First-principles data

formula & symmetry & case & theory & average volume per atom [Å^3/atom] & expt. \\
\hline
Al6Pd & Cmcm, no. 63 & - & r2SCAN & 16.0 & - \\
monoclinic arsenic(III) selenide & P21/c, no. 14 & - & r2SCAN+D4 & 26.6 & volume = 25.62 Å³/atom (diffraction) \\
AlInBa2O5 & P63/mmc, no. 194 & - & r2SCAN & 16.3 & volume = 15.78 Å³/atom (diffraction) \\
chalcopyrite silver indium ditelluride & - & - & r2SCAN & 34.1 & volume = 33.02 Å³/atom (diffraction) \\
PdDyGe & Imm2, no. 44 & - & r2SCAN & 19.3 & - \\
KAsS2 & Cc, no. 9 & - & r2SCAN & 29.6 & - \\
Ta3RhS6 & P6322, no. 182 & - & r2SCAN+rVV10 & 17.1 & - \\
CaPtSn & Pnma & - & r2SCAN & 22.4 & - \\
Nb18Ta9SiB36 & Imm2, no. 44 & spin polarization neglected & r2SCAN & 10.5 & - \\
Ni6Ce3Si2 & Im-3m, no. 229 & - & r2SCAN & 15.3 & volume = 15.80 Å³/atom (diffraction) \\
FeW15B16 & C2, no. 5 & - & r2SCAN & 10.3 & - \\
TlNd3N & Pm-3m, no. 221 & - & r2SCAN & 25.3 & - \\
NaSbS2 & C2/m & - & r2SCAN & 23.6 & NaSbS2 (P-1): volume = 23.95 Å³/atom (diffraction) \\
PtSmP & P-6m2, no. 187 & - & r2SCAN & 19.8 & - \\
rhombohedral copper scandium oxide & - & - & HSEsol & 12.4 & volume = 12.75 Å³/atom (diffraction) \\
InGa2Te3 & C2/m & - & r2SCAN+rVV10 & 32.4 & - \\
NiPt15Si24 & P3m1 & - & r2SCAN & 15.7 & - \\
Ag4Ir3VS8O32 & P-1, no. 2 & - & r2SCANh & 12.6 & - \\
ordered AlSe0.5S0.5 & P3m1, no. 156 & - & rev-vdW-DF2 & 26.1 & - \\
Li8As2Se & Immm, no. 71 & - & r2SCAN+rVV10 & 15.3 & - \\
MgBeS2 & I-42d & - & HSE06 & 18.1 & - \\
Hf2AsTe2 & R-3m, no. 166 & - & PBEsol & 24.8 & - \\
Cu3SiO4 & Cccm, no. 66 & - & r2SCAN+U+rVV10 & 12.3 & - \\
Sc18WMo2O36 & P-3 & - & r2SCANh & 11.2 & - \\